Computed values

InGaAlP3 (indium gallium aluminum phosphide) (P3m1) | DFT-PBE | electron effective mass m* 0.11 m_0
Bi4Sb (bismuth antimonide) (I4/mmm) | PET-OMAD-S (machine-learned potential) | V/N 29.1 A^3/atom
Mn-Fe-Co compound MnFe2Co (P3m1) | DFT-PBE (remark: doubtful: it includes the strain energy of another functional's geometry) | E_f 0.13 eV per atom
wurtzite indium nitride, under biaxial strain of -1% in the (11-20) plane | PW91 (remark: without LO-TO splitting) | top zone-centre optical mode 535 cm^-1; vs lab value: InN (F-43m): highest zone-centre phonon = 457 cm⁻¹ (film, Raman scattering)
cubic perovskite cesium magnesium fluoride, uniaxial [111] strain of +1.5% | WC | harmonic average of the effective mass of holes over crystal directions 1.257 m_0
Li2LaPb (Fm-3m) | DFT-PBEsol | bulk modulus B 42 GPa
nitratine (sodium nitrate) (R-3c), -3% biaxial strain in (0001), no Poisson relaxation | DFT-PBE | static εr 5.7; vs lab value: unstrained NaNO3 (R-3c): static permittivity = 5.2 (293 K)
ScBAs2 (Cm), under biaxial strain of -1.5% in the (001) plane | DFT-PBE (remark: doubtful: the average over energy may be far from the value at the Fermi level itself, and can even change the other way) | density of electronic states g(E) within roughly 0.4 eV on either side of the Fermi level 0.252 states/eV per atom
Sr3HfTi2O9 (strontium hafnium titanium oxide) (P4/mmm), under biaxial strain of +1% in the (100) plane | DFT-HSE06 | computed Eg^dir 3.492 eV
strontium disilicide (SrSi2) (P6/mmm) | revPBE | density of electronic states g(E) within roughly 0.2 eV on either side of the Fermi level 0.580 states/eV per atom | mean Fermi velocity ⟨vF⟩ 6.145 10⁵ m/s
cubic sodium bismuthide | B3LYP | computed Eg^dir 0.613 eV; vs lab value: Na3Bi (monolayer (single triple layer), (001) oriented, P63/mmc): band gap = 0.44 eV (monolayer, film, 5 K, scanning tunnelling spectroscopy)
TiGaSb (titanium gallium antimonide) (Fdd2) | MACE-MPA-0 (machine-learned potential) | bulk modulus B 88 GPa
lead titanate (PbTiO3) (Pm-3m), under 5 GPa | DFT-PBE | V/N 12.2 A^3/atom; vs lab value: PbTiO3 (P4mm) at ambient pressure: volume = 12.66 Å³/atom (90 K, diffraction)
MgZn2O3 (magnesium zinc oxide) (R3), under 5 GPa | HSE06@PBE | computed bandgap 3.42 eV; vs lab value: MgZn2O3 (alloy, P63mc): band gap = 3.99 eV (film, optical transmission)
FeF3 (Pm-3m) | DFT (LDA) | maximum local spin moment 4.072 μB; vs lab value: FeF3 (Fd-3m): ordered moment = 3.32 μB (for Fe, by neutron scattering)
Gd-Pt-Al compound Gd2Pt6Al3 (R-3c) | PBE+U | magnetization M 1.30 μ_B/atom
K5Mn3O6 (potassium manganese oxide) (I-42d) | DFT-r2SCAN | magnetization M 1.00 μ_B/atom
titanium monoantimonide (TiSb) (P6_3/mmc), B4-type starting model | DFT-PBEsol | computed bandgap 0.00 eV
ZrVC2 (zirconium vanadium carbide) (P4/mmm) | DFT-r2SCAN (remark: doubtful: it includes the strain energy of another functional's geometry) | E_f -0.58 eV per atom
ZnGeBr5Cl, free-standing 2D crystal | LAK (remark: doubtful) | EA 5.14 eV
AuCu3-type LuPd3 | DFT-PBEsol | C44 89.14 GPa | Hill-averaged Poisson ratio 0.314 | polycrystalline longitudinal sound velocity 4.423 km s⁻¹ | transverse elastic wave velocity in the polycrystal 2.305 km s⁻¹ | ΘD (elastic) 303.0 K
Ti-V-Zn compound TiVZn6 (P4/mmm), uniaxial [110] strain of +0.5% | DFT-r2SCAN | V/N 14.1 A^3/atom
In2GaAs2Sb (P-3m1) | DFT-PBE | length of lattice vector a 3.997 angstrom | lattice constant c 10.42 angstrom | mass density 6.575 g/cm3 | mean nearest-neighbour distance 2.833 angstrom | shortest bond length from Ga to its first coordination sphere 2.743 angstrom | first-shell Ga bond distance (max.) 2.743 angstrom
InAlO3 (Pm-3m), on the lattice of YAlO3 | DFT-PBE | mean nearest-neighbour distance 2.010 angstrom | average nearest-neighbor distance at the 12-coordinate In site 2.625 angstrom